First-principles data

Crystal  Symmetry  System  experiment  Theory  Volume [Å³/atom]
CrRhAs  P-62m  parallel spins  CrRhAs (P-62m): volume 14.58 Å³/atom (diffraction)  SOGGA11  16
TaFeB  Cmcm  at 8 GPa  -  HSE06  11